Simulation summary

As measured, V2O3 (R-3c) has a volume of 9.88 Å³/atom (diffraction).
Task: estimate the PET-OMat-S (machine-learned potential) result for corundum-type V2O3 (R-3c) (remark: doubtful: it relaxed to a cell whose proportions differ from the given one's by over 8%).
Answer: volume per atom 10.7 Å3/atom

Q: What does SevenNet-0+D3(BJ) (machine-learned potential) give for ordered SrHf0.5Ti0.5O3 (P4/mmm, no. 123)?
A: The volume per atom is 13.0 Å3/atom.

Task: estimate the LDA result for Ta2NbAl9 (C2/m, no. 12).
Answer: volume per atom 15.3 Å3/atom

Q: What does SevenNet-l3i5 (machine-learned potential) give for MoNi (P4/mmm, no. 123)?
A: The volume per atom is 13.2 Å3/atom.

Task: estimate the MACE-MPA-0+D3(BJ) (machine-learned potential) result for Si3GeC2O4 (C2) (remark: doubtful: it relaxed to a cell whose proportions differ from the given one's by over 8%).
Answer: volume per atom 12.2 Å3/atom

Task: estimate the GGA-PBEsol result for Ba2CaHfZr2O9 (Amm2, no. 38).
Answer: volume per atom 14.3 Å3/atom

In experiments on YC2 (I4/mmm), the volume is 13.95 Å³/atom (diffraction).
Task: estimate the GGA-PBEsol result for alpha-yttrium dicarbide.
Answer: volume per atom 13.4 Å3/atom

In experiments on WP2 (C2/m), the volume is 14.60 Å³/atom (diffraction).
Task: estimate the GGA-PBEsol result for WP2 (C2/m).
Answer: volume per atom 14.4 Å3/atom

Q: What does r²SCAN give for ordered Zr0.5Ti0.5O2 (I-4m2, no. 119)?
A: The volume per atom is 12.9 Å3/atom.

Task: estimate the SevenNet-l3i5 (machine-learned potential) result for CaHfO2F2 (R3m, no. 160).
Answer: volume per atom 12.5 Å3/atom

Q: What does GGA-PBEsol give for Hf4ZrNbC2N4 (Amm2)?
A: The volume per atom is 11.6 Å3/atom.

Q: What does PBE+D3(BJ) give for VTeSe (P3m1, no. 156)?
A: The volume per atom is 21.1 Å3/atom.

In the lab, CdSe (P63mc) shows a volume of 28.05 Å³/atom (diffraction).
Task: estimate the GGA-PBEsol result for zinc-blende CdSe (F-43m).
Answer: volume per atom 28.2 Å3/atom

Task: estimate the PET-MAD-S 1.6 (machine-learned potential) result for Ta3W3C5 (Cm, no. 8).
Answer: volume per atom 11.3 Å3/atom

Task: estimate the MACE-MPA-0 (machine-learned potential) result for MgInAlO4 (R3m, no. 160).
Answer: volume per atom 11.5 Å3/atom

When MgAg (Pm-3m) is measured, the volume is 18.00 Å³/atom (diffraction).
Task: estimate the EAM (force field) result for MgAg (R-3m, no. 166) (remark: doubtful: it relaxed to a cell whose proportions differ from the given one's by over 8%).
Answer: volume per atom 19.5 Å3/atom